Computed values

Task: estimate the MACE-MPA-0 (machine-learned potential) result for HfMg2 (space group Fd-3m).
Answer: volume 21.5 Å³/atom

Q: What does rev-vdW-DF2 give for LiInO2 (lithium indium oxide) (space group #123) (remark: without LO-TO splitting)?
A: The highest-frequency Γ mode without LO–TO splitting is 654 cm⁻¹.

Task: estimate the rev-vdW-DF2 result for MgSiF6 (space group P4/mmm).
Answer: volume 13.4 Å³/atom

Q: What does DFT (LDA) give for MgScSe2I (space group #119) (at p = 3 GPa)?
A: The softest optical mode frequency at q = 0 (negative if unstable) is -28.79 cm⁻¹.

Task: estimate the DFT-PBE result for α-NaOH (space group Cmcm) (-1.5% uniaxial strain along [100]).
Answer: volume 11.3 Å³/atom
When unstrained NaOH (P21/m) is measured, the volume is 10.98 Å³/atom (diffraction).

Q: What does PBE+D3(BJ) give for Sn4S3Se5 (space group Cm)?
A: The smallest first-neighbour distance of tin is 2.593 Å and the maximum first-shell Sn–neighbour separation r_max is 2.724 Å.

Q: What does rVV10 give for GeBi2Te4 (space group R3m) (+3% biaxial strain in the (0001) plane, other dimensions held) (remark: doubtful)?
A: The elastic strain energy is 15.56 meV/atom.

Task: estimate the rSCAN result for Ba2LaTi3O8 (space group P4/mmm).
Answer: computed E_gap 0.00 eV